Simulation summary

Crystal, Space group, Functional, Volume [Å³ per atom], experimental value
Al₈La₃Sr, P3m1, r²SCAN, 22.7, -
Na5Cu2Ni3O10, C2/m, r2SCAN+U, 10.4, -
C14 Co₂Mg, P6₃/mmc, GGA-PBE, 13.3, -
MnZrP, P6̄2m, GGA-PBE, 14.5, -
cotunnite-type ZrO2, Pnma, r2SCAN+rVV10, 10.0, ZrO2 (P21/c): volume 11.88 Å³/atom (diffraction)
Cs2InBSe6, P1, r2SCAN+rVV10, 31.5, -
TaGaSrO₅, C2/c, r²SCAN, 13.6, -
Sc3Hf2Pt3, P63/mcm, r²SCAN, 19.5, -